| Formula | Symmetry | Case | Theory | Remark | Result | lab value |
|---|---|---|---|---|---|---|
| BaNiSn2Ge | I4mm | - | PBEsol | without LO-TO splitting | maximum zone-center phonon frequency (no LO-TO splitting) 224 cm-1 | - |
| ZnZr2Ti | P4/mmm | - | PBEsol | doubtful: it relaxed to a cell whose proportions differ from the given one's by over 8%; without LO-TO splitting | maximum zone-center phonon frequency (no LO-TO splitting) 235 cm-1 | - |
| CaF₄Rb₂ | I4/mmm, tetragonal | - | r²SCAN+D3(BJ) | - | electron effective mass m* 0.53 m₀ | - |
| Se₆TaTiZr | P3m1, trigonal | - | LDA | doubtful: it includes the strain energy of another functional's geometry | ΔEf -1.06 eV atom⁻¹ | - |
| In₂PbSn | I4̄m2, tetragonal | +2% uniaxial strain along [010], other dimensions held | r2SCAN | doubtful | average vF 9.972 10⁵ m/s | - |
| Cu₂LiP₂ | I4/mmm, tetragonal | - | r2SCAN | - | average volume per atom 14.1 Å^3/atom | volume 14.43 Å³/atom (diffraction) |
| Br₂HK | P6₃/mmc, hexagonal | - | r²SCAN+D3(BJ) | - | average volume per atom 35.3 Å^3/atom | - |
| GeSi₄Sn | Cm, monoclinic | - | PET-OMat-S (machine-learned potential) | - | average volume per atom 23.1 Å^3/atom | - |
| GaNbO4 | I-4 | on the lattice of GaVO4 | HSE06 | - | calculated smallest direct gap 6.609 eV | - |
| Mg2Zn3S5 | I4/mmm | - | PBEsol | - | ΔEf -0.92 eV atom⁻¹ | - |
| orthorhombic perovskite potassium niobium oxide | - | - | r²SCAN+D3(BJ)-ATM | without LO-TO splitting | maximum zone-center phonon frequency (no LO-TO splitting) 598 cm-1 | highest zone-centre phonon 602 cm⁻¹ (orthorhombic perovskite, ceramic, 300 K, Raman scattering) |
| Br₅CsMgRb₂ | Immm, orthorhombic | -1.5% biaxial strain in the (100) plane | r2SCAN | - | calculated band gap Eg 4.50 eV | - |